Calculated properties

Sr2Cu2NiO2Se2 (I4/mmm, #139) / r2SCAN / theoretical band-gap energy: 0.00 eV
Pt2TeSSe2 (C2/m, #12) / HSE06+D3(BJ) (remark: doubtful: it relaxed to a cell whose proportions differ from the given one's by over 8%) / theoretical band-gap energy: 0.00 eV
InAl7N5As2P (Pm, #6) / evGW0@r²SCAN / theoretical band-gap energy: 0.96 eV
Nb4Rh4Sn3Sb (P-43m, #215), +1% biaxial strain in the (111) plane, other dimensions held / HSE06 / theoretical band-gap energy: 0.00 eV
Ti3Ga (Pm-3m, #221) / HSE06 / theoretical band-gap energy: 0.00 eV
ZnMoO4 (P21/c), -1.5% biaxial strain in the (001) plane, other dimensions held / HSE06 / theoretical band-gap energy: 5.80 eV [measured: ZnMoO4 (P2/c): optical gap = 3.17 eV (at an unstated temperature, by optical absorption, on a powder of microcrystals)]
Ti2RuPtGa2 (P-6m2) / PBEsol / theoretical band-gap energy: 0.00 eV
Cs2WO2F4 (C2/m, #12) / HSE06 / theoretical band-gap energy: 4.14 eV
V6SnGe (Pm-3, #200) / HSE06 / theoretical band-gap energy: 0.00 eV
BaOCl (C2/m) / r²SCAN+D3(BJ) / theoretical band-gap energy: 3.15 eV
InGaSSe2 (Cc, #9), -1% biaxial strain in the (010) plane / AM05 / theoretical band-gap energy: 1.07 eV
ZnSe (Pmmn, #59) / AM05 / theoretical band-gap energy: 1.31 eV [measured: ZnSe (F-43m): band gap = 2.7 eV (p-type)]